Simulation summary

Within optB88-vdW, delta-TaNO ((001) plane strained biaxially by -3%) is found to have a cell volume per atom of 13.1 Å³/atom. When unstrained TaNO (P21/c) is measured, the volume is 10.66 Å³/atom (diffraction).

Within DFT (LDA), rhombohedral MgIn2SiO6 (R-3) is found to have an elastic stiffness c33 of 286.2 GPa, an elastic stiffness c44 of 84.77 GPa, a highest zone-center phonon frequency of the computed cell of 739.6 cm⁻¹, a ν (Hill average) of 0.252, a longitudinal sound velocity vl (polycrystalline) of 6.834 km/s and a S-wave velocity of the polycrystalline material of 3.935 km/s.